| formula | space group | system | functional | remark | result | expt. |
|---|---|---|---|---|---|---|
| Sc2Rh6B | Fm-3m | - | vdW-DF3-opt1 | - | volume 14 Å³/atom | - |
| Ru5Ga | Cmmm | - | PBEsol+DMFT | - | largest long-lived d-shell local moment in the paramagnetic state 0.299 μ_B; highest instantaneous on-site magnetic moment of the d electrons 1.583 μ_B; quasi-particle mass in units of the bare band mass 1.256 | - |
| InGa3As2Sb2 | R3m | - | DFT (PBEsol) | - | lowest zone-center optical phonon frequency (negative if imaginary) 35.50 cm⁻¹ | - |
| B7NP6 | I-4m2 | uniaxial strain ∥ [001]: -3.6% | hybrid DFT (HSE06) | - | theoretical Eg^dir 1.097 eV; E_strain 15.88 meV per atom; uniaxial stress (tension positive) -12.94 GPa | - |
| Sn2In2STe4 | P-3m1 | - | r2SCAN+rVV10 | - | lowest zone-center optical phonon frequency (negative if imaginary) -50.64 cm⁻¹ | - |
| Ga2SbBi | I-42d | - | hybrid DFT (HSE06) | - | electronic density of states near the Fermi level (within about 0.2 eV) 0.008 states/eV per atom | - |
| two-layer pseudowollastonite (CaSiO3) | - | (001) plane strained biaxially by +1% | MACE-MPA-0 (machine-learned potential) | - | volume 14 Å³/atom | unstrained CaSiO3 (C2/c): volume 13.27 Å³/atom (diffraction) |
| PtAu | R-3m | - | LDA (VWN) | - | electronic density of states near the Fermi level (within about 0.2 eV) 0.612 states/eV per atom; ⟨vF⟩ 6.277 10⁵ m/s | - |
| In2GaAlSbAs2P | Cm | - | DFT (PBEsol) | - | longitudinal wave speed cL in a polycrystal 4.493 km/s; transverse sound velocity vt of the polycrystalline aggregate 2.490 km/s; Debye temperature (elastic) 278.2 K | - |
| K2Na2GeO4 | C2/m | in the K2Na2SnO4 lattice | DFT (r2SCAN) | doubtful | orientationally averaged electronic relative permittivity εr,∞ 3.463; directionally averaged long-wavelength refractive index 1.861 | - |
| In4AsSb3 | Pmm2 | - | hybrid DFT (HSE06) | - | theoretical E_gap 0.2 eV | - |
| TlBiS2 | R-3m | pressurized to 2 GPa | DFT (r2SCAN) | doubtful | orientationally averaged electronic relative permittivity εr,∞ 13.55; average κL at 300 K 1.633 W/m·K; phonon thermal conductivity κph in the plane normal to c at 300 K 1.747 W/m·K; lattice thermal conductivity in the c direction at 300 K 1.404 W/m·K; Tr(κL)/3 at 300 K with zero isotopic mass variance 1.634 W/m·K; directionally averaged long-wavelength refractive index 3.681 | TlBiS2 (R-3m) at ambient pressure: thermal conductivity 0.875 W/(m K) (300 K) |
| SnBi4S7 | P-3m1 | uniaxial strain ∥ [11-20]: +2.4% | hybrid DFT (HSE06) | - | theoretical Eg^dir 1.114 eV | - |
| TiNb2Mn3 | P4/mmm | -0.5% uniaxial strain along [100] | DFT (PBEsol) | - | lowest zone-center optical phonon frequency (negative if imaginary) 98.95 cm⁻¹ | - |
| AgIn2S3I | Cm | - | MACE-MPA-0+D3(BJ) (machine-learned potential) | - | isotropic shear modulus μ (Hill approximation) 11.69 GPa; Young's modulus (Voigt–Reuss–Hill average) 31.18 GPa; νH 0.334; longitudinal wave speed cL in a polycrystal 3.116 km/s; transverse sound velocity vt of the polycrystalline aggregate 1.556 km/s; Debye temperature (elastic) 172.1 K | - |
| body-centered cubic Na | - | (111) plane strained biaxially by -1.5% | rVV10 | - | basal-plane ρλ 13.37 10⁻¹⁶ Ω m²; bulk resistivity × MFP, c direction 13.39 10⁻¹⁶ Ω m²; ⟨σ∥⟩ (tension positive) -0.219 GPa | - |
| BaSrNi4 | Immm | - | DFT (PBEsol) | - | volume 20 Å³/atom | - |
| Mg3BN3 | P4/mmm | pressurized to 10 GPa | DFT (LDA) | - | isotropic shear modulus μ (Hill approximation) 41.66 GPa; Young's modulus (Voigt–Reuss–Hill average) 115.5 GPa; C11 366.5 GPa; C12 66.38 GPa; C13 78.00 GPa | - |
| Cs2CaO2 | P-3m1 | - | HLE16 | - | theoretical E_gap 2.5 eV | - |
| K4InIBr4 | I4/m | - | WC | doubtful: it includes the strain energy of another functional's geometry | mixing enthalpy with respect to I4/m K4InBr5 and I4/m K4InI5 3.191 meV per atom | - |
| SrClBr | R-3m | +0.5% biaxial strain in the (11-20) plane | DFT (r2SCAN) | - | E_strain 0.214 meV per atom; ⟨σ∥⟩ (tension positive) 0.217 GPa | - |
| Al4GaNPAs3 | Cm | - | GFN1-xTB (tight binding) | without LO-TO splitting | maximum zone-center phonon frequency (no LO-TO splitting) 485 cm⁻¹ | - |
| BeMg3Te4 | Cm | uniaxial strain ∥ [010]: -1.5% | hybrid DFT (HSE06) | - | theoretical Eg^dir 3.067 eV | - |
| NaAgHgGeSSe3 | P1 | under biaxial strain of +2% in the (010) plane, other dimensions fixed | DFT (r2SCAN) | - | E_strain 4.914 meV per atom; ⟨σ∥⟩ (tension positive) 1.464 GPa | - |